## Pb2SbBr [R-3m]
HSE06 hybrid DFT results
remark: doubtful: the gap is so narrow that the bands may be crossed or inverted
theoretical energy band gap: 0.11 eV

## Sr2GeSe4 [P2_1/m]
RS-DDH results
theoretical energy band gap: 2.63 eV
experiment: Sr2GeSe4 (Ama2): band gap = 2.0 eV (optical)

## BN [P-6m2], -4.5% uniaxial strain along [1-100], other dimensions held
HSE06 hybrid DFT results
theoretical energy band gap: 5.70 eV
experiment: unstrained BN (P-6m2): optical gap = 6.04 eV (deep-UV cryogenic micro-photoluminescence of the exciton)

## PtCu2Al [F-43m]
HSE06 hybrid DFT results
theoretical energy band gap: 0.00 eV

## OsHBr6 [C2/m], at 8 GPa
HSE06+D3(BJ) results
theoretical energy band gap: 0.00 eV

## NaSbO2 [C2/c]
PBE0 results
theoretical energy band gap: 3.00 eV

## LiC2O2 [C2/m]
HSE06 hybrid DFT results
theoretical energy band gap: 3.74 eV

## Al5NP3As [Imm2]
HSE06 hybrid DFT results
theoretical energy band gap: 1.93 eV

## ordered Ga0.5Al0.5N [Cm], [100] axis strained uniaxially by +0.75%
DD-r2SCANH results
theoretical energy band gap: 4.99 eV

## Sc5GaN6 [P2/m]
HSE06 hybrid DFT results
theoretical energy band gap: 1.35 eV

## Sr2NbO4 [I4/mmm], under an applied pressure of 5 GPa
HSE06 hybrid DFT results
theoretical energy band gap: 0.00 eV

## Hf3In [Pm-3n]
HSE06 hybrid DFT results
theoretical energy band gap: 0.00 eV

## Hf2ZrGa3 [Cmmm], biaxial ε∥ = +1.5%, (001) plane
rMS-RPBEl results
theoretical energy band gap: 0.00 eV

## NiC2N2SeS [Cm], +3% uniaxial strain along [010], other dimensions held
HISS results
theoretical energy band gap: 3.18 eV

## chalcopyrite CuGaS2 [I-42d]
HSE12s results
theoretical energy band gap: 2.47 eV
experiment: band gap = 2.4 eV (chalcopyrite, direct)

## RbCuTe [P6_3/mmc], cell parameters taken from KCuTe
DFT (PBEsol) results
theoretical energy band gap: 0.82 eV